First-principles data

Compound  Space group  Case  expt.  Theory  Calculated minimum direct band gap [eV]
AlGa2LuS6  R3, No. 146  +4.5% biaxial strain in the (0001) plane, other dimensions held  -  DFT (r2SCAN)  1.225
SnGe7S8  Cm  on the lattice of SnGe7Se8  -  PBE0@PBE  2.754
SnZrBa2O6  P4/mmm, No. 123  -  BaZr0.5Sn0.5O3 (alloy, Pm-3m): band gap = 4.2 eV (UV-vis diffuse reflectance at room temperature)  vdW-DF-C09  2.961
H3TeCCl3  P21/c, No. 14  +2% uniaxial strain along [010], other dimensions held  -  HSE06@PBE  4.133
tetragonal germanium oxide  -  started as Pnnm  band gap = 4.68 eV (rutile, 10 K, optical absorption)  HSE06@PBE  3.167
YInSi2O7  C2  -3% uniaxial strain along [001], other dimensions held  -  HSE06@PBE  5.403
Si3Ge5  Cm  -  -  DFT (r2SCAN)  0.443
SiGe  Imm2, No. 44  +0.8% uniaxial strain along [100]  -  DFT (r2SCAN)  0.548
SiGe3  R3m, No. 160  -  -  DFT (LDA)  0.544
Ga3PAs2  Cc, No. 9  -  -  DFT (LDA)  0.879
In2Ga2SSe3  P3m1  -  -  GW (G0W0@PBEsol)  1.081
Zn4S3Se  P3m1, No. 156  +1% biaxial strain in the (11-20) plane  -  DFT-PBEsol  1.415
MgSnN2 (magnesium tin nitride)  P3m1, No. 156  on the lattice of MgGeN2  unstrained MgSnN2 (alloy, Fm-3m): band gap = 2.3 eV  hybrid DFT (HSE06)  1.389
MoMgN2  P63/mmc, No. 194  -  -  revPBE  1.943
PbZn3S4  P3m1  on the lattice of CdZn3S4  -  B3LYP  2.605
cubic HfO2  Fm-3m  -  HfO2 (monoclinic, P21/c): smallest direct gap = 5.61 eV (powder, 300 K, diffuse reflectance)  DFT (LDA)  3.748
Ag2ClBr  R-3m  +1.5% biaxial strain in the (0001) plane  -  PBE0@PBE  2.831
GaAl5N6  P31m, No. 157  -  -  DFT-PBEsol  3.575
In5Al2GaSe8  C2  on the lattice of In5Al2GaTe8  -  optB86b-vdW  0.735
Ga2BP3  Imm2, No. 44  +3% biaxial strain in the (001) plane  -  r²SCAN+D4  1.370
Mo2W2S7Se  Pm, No. 6  -  -  HSE06@PBE  1.827
Ag2S (silver(I) sulfide)  Cmcm, No. 63  -2.4% biaxial strain in the (001) plane, other dimensions held  unstrained Ag2S (α, P21/c): band gap = 0.9 eV (bulk, approximate value)  HSE06@PBE  2.139
SnGeSeTe  R3m, No. 160  +3% biaxial strain in the (0001) plane, other dimensions held  -  WC  0.334
In2CdSiO6  I4/m, No. 87  -  -  hybrid DFT (HSE06)  1.755